HSE06 hybrid DFT predicts that a freestanding sheet of SbInSeTe2 (remark: doubtful) has an IP of 5.07 eV.

DFT (PBE) predicts that ordered Sc0.6Al0.4N (No. 166) (biaxially strained by +1.6% in the (0001) plane) has a lattice parameter along the a axis of 3.136 Å, a unit cell dimension c of 37.27 Å, a volumetric mass density of 4.063 g cm⁻³, a mean distance to the closest neighbouring atom of 2.176 Å, a distance from aluminum to the closest atom in its first coordination shell of 2.134 Å and a longest Al–X distance (X = first-shell neighbor) of 2.136 Å.

r2SCAN+rVV10 predicts that WSSe (No. 160) has an E_form of -0.78 eV per atom.

rigid-ion Morse (force field) gives SnGeSi2O8 (No. 6) (+0.8% uniaxial deformation along [001]) an energy difference ΔE with respect to the unstrained lattice of 0.603 meV/atom and an axial stress under uniaxial loading (tensile positive) of 2.544 GPa.

DFT-LDA gives PbZnO2 (No. 99) (-1.2% uniaxial deformation along [110]) (remark: doubtful: it includes the strain energy of another functional's geometry) an energy difference ΔE with respect to the unstrained lattice of -3.514 meV/atom.

r2SCAN meta-GGA gives InGa2N3 (P63mc) (+1% uniaxial strain along [11-20]) an energy difference ΔE with respect to the unstrained lattice of 0.813 meV/atom and an axial stress under uniaxial loading (tensile positive) of 2.281 GPa.

In experiments on ZrO2 (P42/nmc) at ambient pressure, the volume is 11.16 Å³/atom (diffraction). PET-OMat-S+D3(BJ) (machine-learned potential) predicts that ZrO2 (P42/nmc) (at 2.5 GPa) has a volume per atom of 11.2 Å3/atom.

Experiment gives ZrSiO4 (amorphous) a band gap of 6.0 eV. DFT (PBE) predicts that ZrSiO4 (No. 119) has a calculated energy gap of 3.31 eV.

DFT-LDA predicts that TiSnTe4 (No. 156) has an E_form of -0.36 eV per atom.

r2SCAN meta-GGA gives Ti8CN7 (Cmmm) (+2% biaxial strain in the (001) plane) a volume per atom of 9.9 Å3/atom.

DFT (PBE) gives ordered Sn1.5Ge1.5N4 (No. 6) (biaxially strained by +2.25% in the (100) plane) an energy difference ΔE with respect to the unstrained lattice of 8.198 meV/atom and an average in-plane stress (tensile positive) of 4.309 GPa.

rev-vdW-DF2 gives CuAsH4 (No. 65) an E_form of 0.51 eV per atom.

GLLB-SC predicts that MgZnSi2N4 (P21) (-4.5% uniaxial strain along [001]) has a CBM effective mass of 0.36 mₑ.

DFT (PBE) gives LiLaPbP2 (No. 47) a DOS within ~0.2 eV of E_F of 0.296 states/eV per atom.

PET-OMat-S (machine-learned potential) gives Tl3TaSe4 (I-43m) a volume per atom of 32.9 Å3/atom.

DFT (PBEsol) predicts that NaTi2CAs (No. 99) (uniaxial ε_[100] = -3.6%, ε_⊥ = 0) has an energy difference ΔE with respect to the unstrained lattice of 11.98 meV/atom and an axial stress under uniaxial loading (tensile positive) of -5.505 GPa.